Calculated properties

Task: estimate the GLLB-SC result for a CdZnSeTe(11-20) slab in R3m, no. 160 (4.3 Å film).
Answer: calculated smallest direct gap 3.590 eV

Q: What does LDA give for a gamma-stannous fluoride(0 0 1) slab (6.1 Å film)?
A: The calculated smallest direct gap is 3.071 eV.

Task: estimate the r²SCAN+D3(BJ) result for BiSbSeTe2 in R3m.
Answer: calculated smallest direct gap 0.169 eV

Task: estimate the LDA result for the (110) surface of zinc-blende GaSb in F-43m (4.3 Å film).
Answer: calculated smallest direct gap 1.220 eV
When bulk GaSb (zincblende, F-43m) is measured, the band gap is 0.75 eV (300 K).

Task: estimate the PBE result for a rock-salt sodium fluoride(0 0 1) slab (7.0 Å film).
Answer: calculated smallest direct gap 5.575 eV
Experimentally, bulk NaF (NaCl structure, Fm-3m) has a band gap of 11.6 eV.

Q: What does HSE06@PBE give for an ultrathin sheet of W2Se3S in Cm, no. 8 (2 layers)?
A: The calculated smallest direct gap is 1.815 eV.

Q: What does PBE0+D3(BJ)-ATM give for a NbVO5(0 1 0) slab in Cm, no. 8 (3.7 Å film)?
A: The calculated smallest direct gap is 4.653 eV.

Q: What does LAK give for a β-TaNO(0 0 1) slab (10.1 Å film)?
A: The calculated smallest direct gap is 2.280 eV.
In the lab, bulk TaNO (P21/c) shows a smallest direct gap of 2.67 eV (powder, optical).

Q: What does RPBE give for SnSiGe2 in I-42d, no. 122?
A: The calculated smallest direct gap is 0.414 eV.

Task: estimate the HSE06@PBE result for the (110) surface of chalcopyrite MgSiN2 in I-42d (14.7 Å film).
Answer: calculated smallest direct gap 4.253 eV
Experimentally, MgSiN2 (Pna21) has a smallest direct gap of 6.35 eV (film, optical transmittance).

Task: estimate the PBE result for Sr2HfZrO6 in P21/c, no. 14.
Answer: calculated smallest direct gap 3.885 eV

Task: estimate the HSE06@PBE result for ReSSe in P-1.
Answer: calculated smallest direct gap 1.716 eV
When ReSSe (alloy, P-1) is measured, the optical gap is 1.39 eV (exciton peak in optical absorption).